Cs3Mg2Cl7 (I4/mmm): theory against experiment

Volume. Calculations give 29.3 Å³/atom with r²SCAN, 28.52 Å³/atom with r2SCAN+rVV10, 30.27 Å³/atom with GGA-PBE and 29.67 Å³/atom with HSE. Measurements give 27.95 Å³/atom (diffraction).